Q: What does r²SCAN give for CaCl2F8 (C2/c)?
A: The volume per atom is 15.0 Å3/atom.

Q: What does r²SCAN give for Si5O(PO4)6 (R-3)?
A: The volume per atom is 12.0 Å3/atom.

Q: What does r²SCANh give for FePO4 (I-4)?
A: The volume per atom is 16.6 Å3/atom.
Measurements on FePO4 (P3121) find a volume of 13.73 Å³/atom (diffraction).

Task: estimate the r²SCAN+U result for Cu8MnTa10F60 (P-1).
Answer: volume per atom 24.1 Å3/atom

Task: estimate the r²SCAN+rVV10 result for Tm4LuOsTe4 (P-1).
Answer: volume per atom 27.6 Å3/atom

Q: What does HSE give for tialite (Al2TiO5)?
A: The volume per atom is 10.1 Å3/atom.

Q: What does r²SCAN+U+rVV10 give for Sr2CoO3Br (P21/m)?
A: The volume per atom is 16.5 Å3/atom.

Task: estimate the r²SCAN result for La2HfO5 (Pnma).
Answer: volume per atom 16.4 Å3/atom

Q: What does r²SCAN give for Cu2Zr2O5 (P-1)?
A: The volume per atom is 11.9 Å3/atom.

Task: estimate the r²SCAN+rVV10 result for GeWO5 (P2_12_12_1).
Answer: volume per atom 14.9 Å3/atom

Task: estimate the r²SCAN result for HfMo3O6 (P2_1/c).
Answer: volume per atom 12.1 Å3/atom

Q: What does r²SCAN+rVV10 give for CoBTe3 (C2/m)?
A: The volume per atom is 22.1 Å3/atom.

Q: What does r²SCAN give for La3Mg3PtGe2 (P-62m)?
A: The volume per atom is 24.4 Å3/atom.

Task: estimate the r²SCAN+U+rVV10 result for NiSn2O5 (P63/mmc).
Answer: volume per atom 12.0 Å3/atom

Task: estimate the r²SCAN result for Ba2AgAu6 (Cmcm).
Answer: volume per atom 22.9 Å3/atom

Task: estimate the r²SCAN result for ZnSiO3 (R3c).
Answer: volume per atom 8.4 Å3/atom
When ZnSiO3 (C2/c) is measured, the volume is 11.05 Å³/atom (diffraction).

Task: estimate the r²SCAN+rVV10 result for GdBrCl (R3m).
Answer: volume per atom 27.9 Å3/atom

Q: What does r²SCAN give for Na15CaIn4O9F11 (R3m)?
A: The volume per atom is 12.3 Å3/atom.

Q: What does r²SCAN+rVV10 give for YRu3P4 (P21/m)?
A: The volume per atom is 14.9 Å3/atom.

Task: estimate the r²SCAN result for Ba3ScInN4 (P4/nmm).
Answer: volume per atom 21.1 Å3/atom

Q: What does GGA-PBEsol give for NiAl5Si2P8 (I-4m2)?
A: The volume per atom is 19.1 Å3/atom.

Q: What does r²SCAN give for MnZrGeN3 (Pm)?
A: The volume per atom is 11.9 Å3/atom.

Task: estimate the r²SCAN result for SnCl2 (Fm-3m).
Answer: volume per atom 27.5 Å3/atom
Experiment gives SnCl2 (Pnma) a volume of 26.49 Å³/atom (diffraction).

Task: estimate the r²SCAN+rVV10 result for Al2MoSe4 (P1).
Answer: volume per atom 23.2 Å3/atom